Calculated properties

We ran hybrid DFT (HSE06) on GaAlBN3 [Cmc2_1] and found that its calculated widest gap near the Fermi level is 5.034 eV and its calculated gap between filled and empty levels is 5.034 eV.
We ran hybrid DFT (HSE06) on a neutral Al-site vacancy (site 1 of 2) in ZnAl2SnO6 [R3] (40-atom cell) and found that its calculated widest gap near the Fermi level is 2.708 eV, its calculated gap between filled and empty levels is 0.860 eV, its net spin moment of the cell is 3 μB and its largest spin moment on one atom is 0.574 μB.
When O-site Si (site 3 of 3) in hexagonal perovskite Ba5Ta4O15 (1 in 15) is calculated with PBEsol0 (remark: doubtful), the calculated widest gap near the Fermi level is 1.174 eV, the net spin moment of the cell is 0.222 μB and the largest spin moment on one atom is 0.053 μB. Experimentally, undoped Ba5Ta4O15 (P-3m1) has a band gap of 4.5 eV (powder, diffuse reflectance).
When Li2O [Pnma] is calculated with M08-SO, the calculated widest gap near the Fermi level is 10.18 eV and the calculated gap between filled and empty levels is 10.18 eV. Measurements on Li2O (Fm-3m) find a band gap of 8.0 eV (single crystal).
When Ge-site Pt in alpha-quartz germanium oxide (1 in 9) is calculated with r2SCAN+rVV10 (remark: doubtful), the calculated widest gap near the Fermi level is 1.358 eV. In the lab, undoped GeO2 (hexagonal, quartz type, P3121) shows a band gap of 6.6 eV.
When pyrite-type SiN2 is calculated with revM11, the calculated widest gap near the Fermi level is 12.70 eV and the calculated gap between filled and empty levels is 12.70 eV.
We ran hybrid DFT (HSE06) on Pt-site Sn in pyrite-type platinum pernitride (1 in 8) and found that its calculated widest gap near the Fermi level is 2.134 eV and its calculated gap between filled and empty levels is 2.134 eV.
We ran DD-r2SCANH on Te-site Bi (next to 2 Sb and 1 Y) in K2YSbTe4 [P2/m] (1 in 16) and found that its calculated widest gap near the Fermi level is 1.315 eV, its net spin moment of the cell is 1 μB and its largest spin moment on one atom is 0.141 μB.
When Ca-site Pd in cubic calcium metasilicate perovskite (25% Pd) is calculated with DFT (r2SCAN) (remark: doubtful: the cells may differ in a second way, such as a distortion that only some of them made, so their differences needn't come from the stated change), the calculated widest gap near the Fermi level is 2.822 eV and the calculated gap between filled and empty levels is 1.407 eV.
We ran AM05 on delafossite copper indium oxide and found that its calculated widest gap near the Fermi level is 0.368 eV and its calculated gap between filled and empty levels is 0.368 eV.
When a neutral P-on-Sb antisite (site 2 of 4) in GaAl2PSb2 [P1] (24-atom cell) is calculated with PBE0, the calculated widest gap near the Fermi level is 1.649 eV and the calculated gap between filled and empty levels is 1.649 eV.
When Pb3Sn3Se2Te4 [P-1] is calculated with hybrid DFT (HSE06), the calculated widest gap near the Fermi level is 0.457 eV and the calculated gap between filled and empty levels is 0.457 eV.